Co8Fe4SiGe3 in Pm-3m
functional: OFR2
total magnetic moment per atom: 1.44 μB per atom

Ni2MnS6 in No. 12, nanosheet, 1 layer thick
functional: HISS
total magnetic moment per atom: 0.33 μB per atom

Rh6IrFe2 in No. 12, (100) surface plane, slab thickness = 12.4 Å
functional: HSEsol
total magnetic moment per atom: 1.09 μB per atom

Ga5Mn2Ti in No. 139, (100) surface plane, slab thickness = 5.7 Å
functional: r2SCAN meta-GGA
remark: doubtful: the cells may be in different spin or electronic states, so their differences needn't come from the stated change
total magnetic moment per atom: 0.92 μB per atom

Co5Fe in No. 123, (110) surface plane, slab thickness = 5.2 Å
functional: GGA-PBEsol
total magnetic moment per atom: 1.92 μB per atom

LiTiSi2O6 in C2/c, (110) surface, 12.6 Å film
functional: GGA-PBEsol
total magnetic moment per atom: 0.10 μB per atom

UAsS in P4/nmm
functional: HSE06 hybrid DFT
total magnetic moment per atom: 0.90 μB per atom
measured: saturation moment per atom = 0.39 μB (4.2 K, spontaneous moment from easy-axis magnetisation)

Co11Si5 in No. 221
functional: GGA-PBEsol
total magnetic moment per atom: 0.69 μB per atom

Ni2Mn in No. 141, (001) surface plane, slab thickness = 10.8 Å
functional: r2SCAN meta-GGA
total magnetic moment per atom: 1.71 μB per atom

AlZnFe2 in No. 119, (100) surface plane, slab thickness = 5.4 Å
functional: r2SCAN meta-GGA
total magnetic moment per atom: 1.29 μB per atom

CeRh2Ge2 in I4/mmm
functional: r2SCAN meta-GGA
remark: doubtful
total magnetic moment per atom: 0.14 μB per atom

RhIr2Cr in No. 119, (100) surface plane, slab thickness = 7.5 Å
functional: DFT-LDA
total magnetic moment per atom: 0.43 μB per atom